DFT results

Crystal, Space group, Case, observed, Theory, Remark, Result
TaNb₂W₂Mo, Amm2, -, -, LDA, -, volume 16.2 Å³/atom
MnPtAg, I4mm, -, -, PBEsol, doubtful: the cell is unstable against strain in DFT, C11 108.0 GPa; C12 195.8 GPa; C13 143.7 GPa; C33 156.4 GPa; C44 93.73 GPa
Y₂ScAlS₆, R3, -, -, r2SCAN, -, calculated smallest direct gap 2.539 eV
Al₈P₃As₄Sb, Pm, -, -, SCAN+rVV10, -, volume 22.5 Å³/atom
ZrAuAl, P63/mmc, +3% uniaxial strain along [11-20], -, BEEF-vdW, -, volume 18.9 Å³/atom
CaAg₄Sb₂, R3̄m, -, -, r2SCAN, -, density of electronic states g(E) within roughly 0.2 eV on either side of the Fermi level 0.139 states/eV per atom; isotropic shear modulus μ (Hill approximation) 15.78 GPa; isotropic Young's modulus in the Voigt–Reuss–Hill (VRH) scheme 43.51 GPa; C11 117.8 GPa; C12 55.82 GPa; C13 32.89 GPa
BaCu₂AlS₄, I4̄2m, -, -, optB88-vdW, doubtful: it includes the strain energy of another functional's geometry, E_f -1.18 eV atom⁻¹
zirconium dioxide, R3̄m, -, "ZrO2 (monoclinic, P21/c): highest zone-centre phonon = 753 cm⁻¹ (powder, Raman spectroscopy)", r²SCAN+D3(BJ), without LO-TO splitting, highest-frequency Γ mode without LO–TO splitting 573 cm^-1
InGa₄As₂Sb₃, R3m, -, -, r2SCAN, without LO-TO splitting, highest-frequency Γ mode without LO–TO splitting 255 cm^-1
PdAu₂Sn₄, R3̄m, -, -, r2SCAN, without LO-TO splitting, highest-frequency Γ mode without LO–TO splitting 171 cm^-1
GdMoN₃, Cmcm, -, -, M06-SX, -, calculated energy band gap 1.91 eV
NaAlSnTe₂Se₂, C2, -, -, AM05, -, volume 33.4 Å³/atom
CsNaNb₂O₆, Pm, -, -, SG4, -, "orientationally averaged electronic relative permittivity ε_r,∞ 4.315; static refractive index n(0) averaged over directions 2.077"
B3P2Sb, P-4m2, -, -, HSE06, -, volume 13.5 Å³/atom
lead bismuth oxybromide, I4mm, -, -, PBEsol, -, lowest optical-branch frequency at the BZ center (negative for an imaginary mode) 70.92 cm^-1; average lattice thermal conductivity at room temperature 4.116 W m-1 K-1; lattice thermal conductivity perpendicular to the c axis at room temperature 5.671 W m-1 K-1; phonon thermal conductivity along the c-axis at room temperature 1.007 W m-1 K-1; average lattice thermal conductivity of the isotopically pure crystal at room temperature 4.130 W m-1 K-1
PdAg₂F₆, P3̄1m, -, -, PBEsol, doubtful, "orientationally averaged electronic relative permittivity ε_r,∞ 9.572; static refractive index n(0) averaged over directions 3.094"
YMgLa2, Fm-3m, -, -, HSE06, without LO-TO splitting, highest-frequency Γ mode without LO–TO splitting 178 cm^-1
ScCu₂, P6/mmm, -, -, r2SCAN, -, volume 15.5 Å³/atom
Nb₂PtAl₃, Cmmm, +2% isotropic strain within the (001) plane, -, r2SCAN, -, volume 16.1 Å³/atom
PbWF₆, R3̄, -, -, vdW-DF, -, lowest optical-branch frequency at the BZ center (negative for an imaginary mode) 72.05 cm^-1
Y₄N₃, Pm3̄m, -, -, HSE06, -, E_f -1.49 eV atom⁻¹
half-Heusler HfPdSn, F-43m, -1.2% biaxial strain in the (111) plane, unstrained HfPdSn (F-43m): a = 6.299 Å (diffraction), r2SCAN, -, lattice constant a 6.287 Å; crystal density 10.79 g/cm^3; average nearest-neighbor distance 2.713 Å; shortest bond length from Sn to its first coordination sphere 2.716 Å; maximum first-shell bond length around tin 2.742 Å; (111) out-of-plane strain 0.901 %
InB3Sb2As2, Amm2, -4.5% biaxial strain in the (001) plane, -, TM, doubtful: it relaxed to a cell whose proportions differ from the given one's by over 8%, density of electronic states g(E) within roughly 0.2 eV on either side of the Fermi level 0.202 states/eV per atom; total energy per atom referenced to zero strain 38.54 meV atom⁻¹; avg. in-plane stress (+ = tension) -7.580 GPa
Sn₂SiGeO₈, I4̄m2, -, -, r²SCAN-L, -, volume 11.1 Å³/atom